Simulation summary

PBE+U run on monoclinic Zn₃CoKF₉ (space group Cc, monoclinic) finished: unit-cell edge length a = 12.36 Å, lattice constant b = 7.166 Å, unit cell dimension c = 11.44 Å, β angle of the conventional unit cell = 90.50 degrees
PET-OMat-S (machine-learned potential) run on orthorhombic magnesium oxide (MgO) (space group Cmc2₁, orthorhombic) finished: volume per atom = 12.2 Å3/atom [experimental value: MgO (Fm-3m): volume 9.33 Å³/atom (diffraction)]
PBE run on NbOBrI, atomically thin sheet, +0.75% biaxial strain in its plane finished: electron affinity (EA) = 4.48 eV
rVV10 run on rhombohedral GePb₂C₂ (space group R3m, rhombohedral), at 6 GPa finished: unit-cell edge length a = 3.766 Å, unit cell dimension c = 49.29 Å, D_calc = 8.408 g/cm³, mean nearest-neighbor separation = 2.073 Å, shortest center-to-vertex distance in the Ge coordination polyhedron = 1.948 Å, maximum distance from Ge to its first-shell neighbors = 2.412 Å
PBE run on trigonal GaSc₂N₃ (space group P3̄m1, trigonal), -2.25% biaxial strain in the (0001) plane, other dimensions held finished: strain energy Es = 19.29 meV per atom, average in-plane stress (tensile positive) = -12.88 GPa
PET-MAD-S 1.6 (machine-learned potential) run on GaAl3P2N6 (space group P3m1) (remark: without LO-TO splitting) finished: highest-frequency Γ mode without LO–TO splitting = 708 cm-1
vdW-DF2 run on alpha-ZrNI (space group Pmmn) (remark: doubtful) finished: hole eff. mass (directional harmonic avg.) = 0.431 mₑ
r2SCAN run on GeBi₂Se₂Te₂, atomically thin sheet (remark: doubtful) finished: electron affinity (EA) = 4.46 eV
SevenNet-0 (machine-learned potential) run on monoclinic Sn₃GeSi₂N₈ (space group Pm, monoclinic), +1% uniaxial strain along [001] finished: strain energy Es = 0.530 meV per atom, uniaxial stress (+ tensile, − compressive) = 1.231 GPa
PBEsol run on hexagonal Ga₂Cd₄O₇ (space group P6₃/mmc, hexagonal) finished: D_calc = 6.536 g/cm³, mean nearest-neighbor separation = 2.088 Å, unit-cell edge length a = 3.370 Å, unit cell dimension c = 36.22 Å, average distance from the Cd site to its 4 nearest neighbors = 2.161 Å
r2SCAN run on V4P (space group Pm-3m) (remark: doubtful) finished: near-Fermi-level density of states (DOS, window half-width ≈ 0.2 eV) = 1.496 states/eV per atom
r2SCAN run on orthorhombic WTi (space group Cmmm, orthorhombic), -1.5% uniaxial strain along [010] finished: lowest zone-center optical phonon frequency (negative if imaginary) = 149.8 cm-1
mBJ run on rhombohedral nickel carbonate (NiCO₃) (space group R3̄c, rhombohedral), +3% shear strain between [11-20] and [1-100] finished: largest atomic spin magnetic moment = 1.813 μB [experimental value: NiCO3 (R-3c): ordered moment 1.9 μB (for Ni, at 4.5 K, by neutron diffraction, on a powder)]
non-SCC DFTB (tight binding) run on orthorhombic tridymite (silica) (space group C222₁, orthorhombic), +1.6% uniaxial strain along [100] finished: lowest zone-center optical phonon frequency (negative if imaginary) = 52.39 cm-1
CHGNet 0.3.0 (machine-learned potential) run on L10 PdFe (space group P4/mmm) (remark: doubtful: it relaxed to a cell whose proportions differ from the given one's by over 8%; without LO-TO splitting) finished: highest-frequency Γ mode without LO–TO splitting = 149 cm-1
rSCAN run on cubic Laves phase Al₂Lu (space group Fd3̄m, cubic) finished: near-Fermi-level density of states (DOS, window half-width ≈ 0.2 eV) = 0.555 states/eV per atom